Computed values

hybrid DFT (HSE06) predicts that the (001) surface plane of Sr5O4 (space group I4/m) (10.4 Å film) has a calculated smallest direct gap of 0.802 eV.
hybrid DFT (HSE06) predicts that the (010) surface of MgHgS2 (space group Cm) (9.4 Å film) (remark: doubtful: the cell's symmetry or starting geometry may have kept it from a lower structure) has a calculated smallest direct gap of 2.340 eV.
hybrid DFT (HSE06) gives the (010) surface of Yb2OS2 (space group P21/c) (13.4 Å film) (remark: 4f levels left out) a calculated smallest direct gap of 3.472 eV.
hybrid DFT (HSE06) gives KHSe3 (space group P-1) a calculated smallest direct gap of 1.733 eV.
HISS gives a (11-20)-oriented film of KCuTe (about 11 Å thick (on the ordered crystal's own axes), with Na for the outermost K) a calculated smallest direct gap of 2.475 eV.
hybrid DFT (HSE06) predicts that the (11-20) surface plane of Ga2PAs (space group R-3m) (9.8 Å film) has a calculated smallest direct gap of 1.476 eV. In the lab, GaP0.5As0.5 (alloy, F-43m) shows a smallest direct gap of 2.04 eV (polycrystal, 1e+17 carriers per cm³, 300 K, electroreflectance).
hybrid DFT (HSE06) predicts that the (100) surface of Ba2MgB2S6 (space group C2/m) (5.0 Å film) has a calculated smallest direct gap of 3.180 eV.
hybrid DFT (HSE06) gives the (100) surface plane of Rb2SiH5F (space group I4mm) (11.4 Å film) a calculated smallest direct gap of 3.639 eV.
rMS-RPBEl predicts that strontium orthovanadate (Sr3V2O8) (space group C2) has a calculated smallest direct gap of 4.144 eV. Experimentally, Sr3V2O8 (R-3m) has a band gap of 3.45 eV (powder, 295 K, UV-visible diffuse reflectance).
DFT-PBEsol predicts that the (10-10) surface plane of NaICl2 (space group P6_3/mmc) (3.8 Å film) has a calculated smallest direct gap of 1.916 eV.
rev-vdW-DF2 predicts that Na2SrO2 (space group P-3m1) has a calculated smallest direct gap of 2.786 eV.
DFT-PBEsol gives Pb3Sn2SeTe4 (space group Imm2) (remark: doubtful: the gap is so narrow that the bands may be crossed or inverted) a calculated smallest direct gap of 0.025 eV.
hybrid DFT (HSE06) predicts that a (110)-oriented film of Tl5BiTe4 (about 9 Å thick (on the ordered crystal's own axes), with Rb for the outermost Tl) has a calculated smallest direct gap of 1.464 eV.
HSE06@PBE predicts that the (110) surface plane of lithium metasilicate (Li2SiO3) (space group Cmc2_1) (14.0 Å film) has a calculated smallest direct gap of 5.947 eV.
HSEsol predicts that MgZnO2 (space group I4_1/amd) has a calculated smallest direct gap of 4.768 eV. Experimentally, MgZnO2 (alloy, P63mc) has a band gap of 4.5 eV (film).
HSE06+D3 gives an isolated sheet of SnPtS2Se2 (space group C2/m) (1 layer) a calculated smallest direct gap of 2.247 eV.
hybrid DFT (HSE06) gives the (0001) surface plane of strontium arsenide (Sr3As2) (space group P-3m1) (13.5 Å film) a calculated smallest direct gap of 1.808 eV.
MS-PBEl predicts that the (10-10) surface plane of Pb5CdS6 (space group P-3m1) (7.1 Å film) has a calculated smallest direct gap of 1.166 eV.
hybrid DFT (HSE06) predicts that the (11-20) surface plane of LaTlSeTe (space group R3m) (8.9 Å film) has a calculated smallest direct gap of 2.580 eV.
hybrid DFT (HSE06) gives CsLiI2 (space group P4/nmm) a calculated smallest direct gap of 4.869 eV.
DFT (r2SCAN) predicts that an isolated sheet of Sn2ZnO3 (space group Pmmn) (2 layers) has a calculated smallest direct gap of 1.761 eV.
HSE12s gives the (110) surface of SrCaSi (space group F-43m) (7.8 Å film) a calculated smallest direct gap of 0.428 eV.
HSEsol gives Na4SnSe4 (space group P-42_1c) a calculated smallest direct gap of 2.372 eV.
HISS+SOC predicts that the (110) surface plane of Fr2NiCl6 (space group Fm-3m) (14.5 Å film) has a calculated smallest direct gap of 2.480 eV.